When H2GaCl5 [P1] is calculated with DD-r²SCANH, the calculated Eg^dir is 8.109 eV. We ran SevenNet-0 (machine-learned potential) on TiP-type ZrAs (started as P63/mmc) and found that its mean atomic volume is 20.7 Å3/atom. In experiments on it, the volume is 20.16 Å³/atom (diffraction). When Sr2LuBiO6 [Fm-3m] is calculated with r²SCAN+D3(BJ), the calculated energy band gap is 2.56 eV. When Cs4Na2Li2TeSe3 [Fmm2] (at 6 GPa) is calculated with DFT-PBEsol, the lowest zone-centre optic mode frequency (negative when imaginary) is 51.35 1/cm.